{"formula": "cadmium oxide (CdO)", "sg": "Fm-3m", "case": "under 6 GPa", "xc": "PBE", "mean atomic volume [A^3/atom]": 13.1, "expt.": "CdO (Fm-3m) at ambient pressure: volume 12.95 Å³/atom (diffraction)"}
{"formula": "hafnium zirconium niobium nitride (Hf2ZrNbN4)", "sg": "Cmmm", "xc": "r2SCAN", "enthalpy of formation [eV per atom]": -1.71}
{"formula": "WSnS3Se", "sg": "P3m1", "xc": "LAK", "remark": "doubtful: the gap is so narrow that the bands may be crossed or inverted", "calculated Eg^dir [eV]": 1.375}
{"formula": "intermetallic Ir3In", "sg": "Pm-3m", "xc": "LDA", "remark": "doubtful", "mean magnitude of the group velocity on the Fermi surface [10⁵ m/s]": 3.196}